DFT results

Task: estimate the vdW-DF-C09 result for an atomically thin sheet of trigonal ScGe₂SbSe₅ [P3m1, no. 156] (2-layer slab) (remark: doubtful).
Answer: work function 4.04 eV

Task: estimate the PBE result for S substituting for Se in AgSnSe2 [R-3m] (1 in 14).
Answer: lattice constant a 4.058 Å, lattice constant c 19.70 Å, mean distance from the doped site to its 6 nearest neighbours 2.800 Å and change in volume per atom -0.795 %

Task: estimate the PBEsol result for tetragonal Rb₂KAsClF₅ [I4mm, no. 107].
Answer: computed band gap 4.27 eV

Task: estimate the PET-OMat-S (machine-learned potential) result for a (001) slab of α-zinc diphosphide (t_film = 9.2 Å).
Answer: surface energy 0.47 J/m²

Task: estimate the PET-OMAD-S (machine-learned potential) result for hexagonal ZrMoN₂ [P6̄m2, no. 187].
Answer: formation energy -1.12 eV per atom

Task: estimate the LDA result for BaSr3Sc2Nb2O12 [P4mm] (remark: doubtful).
Answer: hole mass (harmonic mean over directions) 1.506 m_e

Q: What does PET-OMAD-S+D3(BJ) (machine-learned potential) give for AlGa3Te2SeS [P3m1]?
A: The formation energy is -0.38 eV per atom.

Q: What does HSE06@PBE give for a sheet of 4H-SnS2 [P63mc] (5 layers)?
A: The computed band gap is 2.00 eV.
Experiment gives bulk SnS2 (4-layer polytype, P63mc) a band gap of 2.22 eV (optical absorption).

Q: What does PBEsol give for a (110) slab of tetragonal MnFe [P4/mmm, no. 123] (t_film = 6.9 Å) (remark: doubtful)?
A: The work function is 4.86 eV.

Task: estimate the PBE result for a (100) slab of D022 titanium trialuminide (t_film = 3.8 Å).
Answer: density of states within about 0.2 eV of the Fermi level 1.073 states/eV per atom

Task: estimate the GFN1-xTB (tight binding) result for an atomically thin sheet of NbW₂S₆.
Answer: density of states within about 0.4 eV of the Fermi level 0.521 states/eV per atom

Task: estimate the PBE result for Au substituting for Pt in TiPtSi [F-43m] (1 in 8).
Answer: lattice constant a 5.912 Å, mean distance from the doped site to its 8 nearest neighbours 2.603 Å and change in volume per atom 0.788 %

Q: What does PBE give for a (001) slab of orthorhombic SrCuO₂ (t_film = 8.0 Å)?
A: The ionization energy is 3.94 eV.

Q: What does LDA give for Cu3NbSe4 [P-42m] (under -3% of biaxial strain in the (001) plane (on the ordered crystal's own axes))?
A: The computed widest gap near the Fermi level is 1.127 eV and the computed gap between filled and empty levels is 1.127 eV.
Measurements on unstrained Cu3NbSe4 (P-43m) find a band gap of 2.14 eV (powder, optical absorption).

Q: What does r2SCAN give for tetragonal CrTiN₂ [P4/mmm, no. 123]?
A: The density of states within about 0.4 eV of the Fermi level is 0.309 states/eV per atom, the spin polarisation near the Fermi level is -14.21 % and the largest spin moment on one atom is 2.703 μB.

Q: What does HSE06@PBE give for an atomically thin sheet of monoclinic ordered W₀.₅Mo₀.₅S₂ [Cm, no. 8] (2-layer slab) (remark: doubtful)?
A: The electron affinity is 3.79 eV.

Task: estimate the PBEsol result for FeNiTlS2 [I-4m2] (remark: not the ground state).
Answer: density of states within about 0.2 eV of the Fermi level 0.570 states/eV per atom, spin polarisation near the Fermi level 45.53 % and largest spin moment on one atom 1.622 μB

Q: What does r2SCAN give for N substituting for O (3-fold site) in monoclinic BaBiO3 [C2/m] (8.33% N)?
A: The lattice constant a is 10.60 Å, the lattice constant b is 6.148 Å, the lattice constant c is 6.206 Å, the mean distance from the doped site to its 2 nearest neighbours is 2.136 Å and the change in volume per atom is -1.269 %.

Task: estimate the PBEsol result for a (112̄0) slab of hexagonal FeRh₂Ni [P6̄m2, no. 187] (t_film = 6.5 Å) (remark: doubtful).
Answer: computed band gap 0.00 eV

Q: What does RPBE give for a (100) slab of tetragonal TiNbO₄ [I4̄m2, no. 119] (t_film = 5.9 Å) (remark: doubtful: it includes the strain energy of another functional's geometry)?
A: The surface energy is 0.59 J/m².

Task: estimate the PBE result for trigonal ordered Mg₀.₅Zn₀.₅Se [P3m1, no. 156].
Answer: static dielectric constant 9.1

Task: estimate the HSE06@PBE result for an atomically thin sheet of monoclinic indium monoselenide [C2/m, no. 12] (3-layer slab).
Answer: computed band gap 1.95 eV
In the lab, InSe (layered, R3m) shows an optical gap of 1.73 eV (few layers, 3 layers, 8 K, photoluminescence).

Task: estimate the PBE result for HfN [F-43m].
Answer: density of states within about 0.4 eV of the Fermi level 0.341 states/eV per atom

Q: What does PBEsol give for HfTiO4 [C2/m]?
A: The volume is 12.6 Å³ per atom.